First-principles data

ordered In<sub>0.25</sub>Al<sub>0.75</sub>P<sub>0.5</sub>Sb<sub>0.5</sub> [Cmm2, No. 35] was studied in DFT-PBEsol, where its compression modulus equals 63 GPa. Ni<sub>5</sub>CdP [P4/mmm, No. 123] was studied in SevenNet-l3i5 (machine-learned potential), where its compression modulus equals 163 GPa. MgBeZn<sub>2</sub>O<sub>4</sub> [I-42m, No. 121] was studied in MACE-MPA-0 (machine-learned potential), where its compression modulus equals 130 GPa. When NbS2 (3-layer polytype, R3m) is measured, the bulk modulus is 57 GPa (powder X-ray diffraction in a diamond anvil cell to 14 GPa). 1T-NbS2 [P-3m1] was studied in r2SCAN+D3(BJ), where its compression modulus equals 48 GPa.